Simulation summary

orthorhombic WP by vdW-DF3-opt2 => volume per atom 14.6 Å3/atom; vs experiment: volume = 14.39 Å³/atom (diffraction)
full-Heusler TiFe2Ge in Fm-3m by MS-PBEl => volume per atom 11.9 Å3/atom
Cu1 Ni2 Sn1 in #139 by PET-OMat-S (machine-learned potential) => volume per atom 13.3 Å3/atom; vs experiment: Cu1 Ni2 Sn1 (Fm-3m): volume = 13.05 Å³/atom (diffraction)
Au1 H1 Na1 P1 S4 in #1 by WC => volume per atom 22.6 Å3/atom
Ba1 Rh2 Zn1 in #12 by hybrid DFT (HSE06) => volume per atom 23.5 Å3/atom
Ga3 Mg3 O14 Si2 Ta1 in #150 by DFT-PBEsol => volume per atom 11.0 Å3/atom
Be1 Hg1 S2 in #26 by DFT-PBEsol => volume per atom 18.9 Å3/atom
Ni4 Sc1 Sr2 Y1 Zn2 in #21 by AM05 => volume per atom 19.4 Å3/atom
Fr2RbBiH5F in I4mm by DFT-PBEsol => volume per atom 23.3 Å3/atom
cubic YOH in #216 by r²SCAN+D3(BJ) => volume per atom 12.1 Å3/atom
In3AlBi4 in R3m by optB88-vdW => volume per atom 39.1 Å3/atom
Au2HgSiS2Se2 in C2 by PET-OMAD-S+D3(BJ) (machine-learned potential) => volume per atom 21.2 Å3/atom
Cu1 Ga1 O6 W2 in #146, under biaxial strain of +0.8% in the (0001) plane by DFT-PBEsol => volume per atom 10.5 Å3/atom
Ag1 Al3 As2 Te2 in #115 by PBEsol+D3(BJ) => volume per atom 25.5 Å3/atom
Ir1 Mo1 in #65 by MACE-MPA-0 (machine-learned potential) => volume per atom 15.2 Å3/atom; vs experiment: Ir1 Mo1 (Pmma): volume = 14.64 Å³/atom (diffraction)
InAl2Sn in Fm-3m by WC => volume per atom 21.8 Å3/atom
Heusler MnRh2Sn in #225 by DFT-PBEsol => volume per atom 14.9 Å3/atom; vs experiment: volume = 15.27 Å³/atom (diffraction)
La2 O5 Te2 Zr2 in #139, at p = 6 GPa by PET-MAD-S 1.6 (machine-learned potential) => volume per atom 19.3 Å3/atom
Zr8Co2FeNi in P422 by HSE03 => volume per atom 18.4 Å3/atom
As1 Au3 in #221 by hybrid DFT (HSE06) => volume per atom 29.6 Å3/atom
BaMgAgBi in F-43m by MACE-MPA-0 (machine-learned potential) => volume per atom 30.2 Å3/atom
Fe2 Mn1 Si1 in #225, +1.5% [001] uniaxial strain by hybrid DFT (HSE06) (remark: doubtful) => volume per atom 12.1 Å3/atom; vs experiment: unstrained Fe2 Mn1 Si1 (Fm-3m): volume = 10.92 Å³/atom (diffraction)
As2 Ba1 Co1 Ni1 in #119 by DFT (r2SCAN) => volume per atom 19.9 Å3/atom
Ga1 In3 P1 Sb3 in #160, at p = 1.5 GPa by DFT-PBEsol => volume per atom 29.8 Å3/atom
Be1 Br3 I1 Zn1 in #1 by HSE06+D3 => volume per atom 33.0 Å3/atom
Ca1 I6 In2 Pb1 in #146 by hybrid DFT (HSE06) => volume per atom 45.7 Å3/atom
Be1 Cd4 Se1 Te4 in #160 by DFT-PBEsol => volume per atom 30.5 Å3/atom
Ge1 O6 Sr2 Ti1 in #225 by DFT (r2SCAN) => volume per atom 11.4 Å3/atom
ordered Ta0.75Nb0.25As in #5 by PET-OMat-S (machine-learned potential) => volume per atom 17.7 Å3/atom
Cu3 Mg2 Sb1 in #164 by DFT-PBEsol => volume per atom 15.9 Å3/atom
beta-InCl by DFT-PBEsol => volume per atom 27.6 Å3/atom; vs experiment: InCl (P213): volume = 29.56 Å³/atom (diffraction)
Al3 Mo2 in #83 by DFT (LDA) => volume per atom 14.6 Å3/atom